First-principles data

compound, space group, functional, result, observed
MgCoP2O7, P21/c, DFT-HSE06, max. abs. magnetic moment per Co atom (within atomic spheres) 2.65 μ_B, -
MnNb(PO4)2, "P21/m, #11", DFT-HSE06, max. abs. magnetic moment per Mn atom (within atomic spheres) 4.14 μ_B; max. abs. magnetic moment per Nb atom (within atomic spheres) 0.50 μ_B, -
Ca3Cu2Ni(PO4)4, P21, DFT-HSE06, max. abs. magnetic moment per Ni atom (within atomic spheres) 1.72 μ_B; max. abs. magnetic moment per Cu atom (within atomic spheres) 0.78 μ_B, -
CH3CeO7S, "P41, #76", DFT-HSE06, max. abs. magnetic moment per Ce atom (within atomic spheres) 0.95 μ_B, -
PbPaWO6, "P-31c, #163", DFT-HSE06, max. abs. magnetic moment per W atom (within atomic spheres) 0.40 μ_B, -
BaPdIO6, C2, DFT-HSE06, max. abs. magnetic moment per Pd atom (within atomic spheres) 0.57 μ_B; max. abs. magnetic moment per O atom (within atomic spheres) 0.12 μ_B, -
PuTiI4, "C2/m, #12", DFT-HSE06, max. abs. magnetic moment per Pu atom (within atomic spheres) 5.60 μ_B; max. abs. magnetic moment per Ti atom (within atomic spheres) 1.74 μ_B, -
SrV6O11, "P21/m, #11", DFT-HSE06, max. abs. magnetic moment per V atom (within atomic spheres) 1.45 μ_B, -
Ca2AgOsO6, "R3, #146", DFT-HSE06, max. abs. magnetic moment per Os atom (within atomic spheres) 0.44 μ_B, -
CsEuMnO3, Cmcm, DFT-HSE06, max. abs. magnetic moment per Eu atom (within atomic spheres) 5.94 μ_B; max. abs. magnetic moment per Mn atom (within atomic spheres) 3.80 μ_B, -
G-type cerium pyrosilicate, -, DFT-HSE06, max. abs. magnetic moment per Ce atom (within atomic spheres) 0.94 μ_B, -
RaCeBr4, "C2/c, #15", DFT-HSE06, max. abs. magnetic moment per Ce atom (within atomic spheres) 1.04 μ_B, -
NaUI6, "C2, #5", DFT-HSE06, max. abs. magnetic moment per U atom (within atomic spheres) 1.39 μ_B, -
K6MnF8, "Fm-3m, #225", DFT-HSE06, max. abs. magnetic moment per Mn atom (within atomic spheres) 4.30 μ_B, -
tetragonal perovskite potassium trifluoromanganate, "I4/mcm, #140", DFT-HSE06, max. abs. magnetic moment per Mn atom (within atomic spheres) 4.25 μ_B, "KMnF3 (Pnma): ordered moment = 4.8 μB (for Mn, give or take 0.2, at 10 K, by neutron diffraction, on a powder)"
MgCoF6, "R-3, #148", DFT-HSE06, max. abs. magnetic moment per Co atom (within atomic spheres) 0.91 μ_B, -
Y3Mn2Sb3O14, "R-3m, #166", DFT-HSE06, max. abs. magnetic moment per Mn atom (within atomic spheres) 4.26 μ_B, -
Ag2CoI4, I-42m, DFT-HSE06, max. abs. magnetic moment per Co atom (within atomic spheres) 2.61 μ_B, -
Li2AgGeF8, Cmmm, DFT-HSE06, max. abs. magnetic moment per Ag atom (within atomic spheres) 0.59 μ_B; max. abs. magnetic moment per F atom (within atomic spheres) 0.11 μ_B, -
Li7Ti5O12, "P1, #1", DFT-HSE06, max. abs. magnetic moment per Ti atom (within atomic spheres) 0.65 μ_B, -
Ba2Mn2TiSi2O9(PO4), "P-1, #2", DFT-HSE06, max. abs. magnetic moment per Mn atom (within atomic spheres) 4.09 μ_B, -
Bi2(O2)F6, "P21/c, #14", DFT-HSE06, max. abs. magnetic moment per O atom (within atomic spheres) 0.56 μ_B, -
K3V2Br2F5, "I4/mmm, #139", DFT-HSE06, max. abs. magnetic moment per V atom (within atomic spheres) 2.24 μ_B, -
BaCo2F6, P-31m, DFT-HSE06, max. abs. magnetic moment per Co atom (within atomic spheres) 2.66 μ_B, -